First-principles data

Compound, Space group, System, Functional, Result, experiment
AlAs, P42/mnm, -, PET-OMat-S (machine-learned potential), "directionally averaged lattice thermal conductivity κ_L at 300 K 25.86 W/m·K; phonon thermal conductivity perpendicular to the c-axis at 300 K 21.39 W/m·K; κ_L,c(300 K) 34.81 W/m·K; average lattice thermal conductivity of the isotopically pure crystal at 300 K 25.86 W/m·K", "AlAs (F-43m): thermal conductivity 98 W/(m K) (300 K), thermal conductivity 91 W/(m K) (300 K, handbook value); AlAs (zincblende, F-43m): thermal conductivity 0.91 W/(cm K) (300 K)"
Be3HgS3Se, R3m, -, PBEsol, K_0 79 GPa, -
AlIn3N2PAs, P1, -1% uniaxial strain along [001], PBEsol, strain energy 0.655 meV atom⁻¹; applied uniaxial stress (σ > 0 for tension) -1.109 GPa, -
Pd4CdMgCa4, C2/m, -, PET-OMAD-S (machine-learned potential), formation energy -0.64 eV per atom, -
NdNaSe2, R-3m, -, PBEsol+U, maximum spin magnetic moment on a single atom 2.986 Bohr magnetons, -
Sn2Ca4Te7Se, Pm, -, HSE06, average volume per atom 32.0 Å³ per atom, -
Ca3YLu2Ir6, Cmmm, -, r2SCAN, computed band gap 0.00 eV, -
Y2BiO2, I4/mmm, "+2.4% biaxial strain in the (100) plane, other dimensions held", PBEsol, wavenumber of the lowest-lying optical phonon at the Brillouin zone centre (negative if imaginary) 49.49 cm⁻¹, -
MnFe2In3, P4/mmm, -, LDA, mean density of states in a window of roughly ±0.4 eV centred on E_F 1.213 states/eV per atom; spin polarization around the Fermi energy -57.49 %; maximum spin magnetic moment on a single atom 2.687 Bohr magnetons, -
Ti2ZrLuP2, I4mm, -, HSE06, average volume per atom 17.0 Å³ per atom, -
Au2HfMg, Fm-3m, -, SevenNet-0 (machine-learned potential), average volume per atom 18.8 Å³ per atom, -
In3AlP2As2, Amm2, +0.5% uniaxial strain along [001], r2SCAN, strain energy 0.125 meV atom⁻¹; applied uniaxial stress (σ > 0 for tension) 0.313 GPa, -